DFT results

When β-LiUO2(AsO4) in P-1 is calculated with DFT-r2SCAN, the theoretical least direct gap is 2.66 eV.
We ran r²SCAN+U on SrLaCuMnO6 in R3 and found that its theoretical least direct gap is 0.92 eV.
When SnWO5 in P4/nmm is calculated with r²SCAN+rVV10, the theoretical least direct gap is 3.12 eV.
Experiment gives ScVO4 (I41/amd) an optical gap of 3.49 eV (77 K, lowest band of the luminescence excitation spectrum). We ran DFT-HSE06 on ScVO4 in P2/c and found that its theoretical least direct gap is 3.55 eV.
When lithium hexahydridoplatinate(IV) in Fm-3m is calculated with DFT-HSE06, the theoretical least direct gap is 5.64 eV.
We ran DFT-HSE06 on KBC2O6 in I-42d and found that its theoretical least direct gap is 7.19 eV, its density is 2.07 g/cm³ and its energy above competing phases is 6 meV/atom.
When Cs3RbPb2Sn2 in C2 is calculated with DFT-HSE06, the theoretical least direct gap is 1.30 eV.
We ran r²SCAN+rVV10 on Ga2C2ON4 in R-3 and found that its theoretical least direct gap is 2.24 eV.
We ran DFT-HSE06 on CuScSiS4 in I-4 and found that its theoretical least direct gap is 3.17 eV.
We ran DFT-HSE06 on gamma-germanium(IV) nitride and found that its theoretical least direct gap is 3.49 eV.
When Ba2Nd2Cu2Ti2O11 in P4/mmm is calculated with DFT-HSE06 (remark: 4f levels left out), the theoretical least direct gap is 3.35 eV.
When Mg3TiO4 in P-3m1 is calculated with r²SCAN+U, the theoretical least direct gap is 1.51 eV.
When Cs5AuSn4 in R-3 is calculated with r²SCANh, the theoretical least direct gap is 1.34 eV, the theoretical band gap with spin-orbit coupling is 1.24 eV, the density is 4.24 g/cm³ and the energy above competing phases is 79 meV/atom.
When Ca4ScAsS4 in P4/nmm is calculated with DFT-HSE06, the theoretical least direct gap is 0.11 eV.
When Sc2B3N5 in P21 (spin-paired calculation) is calculated with DFT-r2SCAN, the theoretical least direct gap is 0.56 eV.
When AlNbO4 in Pbcn is calculated with DFT-HSE06, the theoretical least direct gap is 4.35 eV.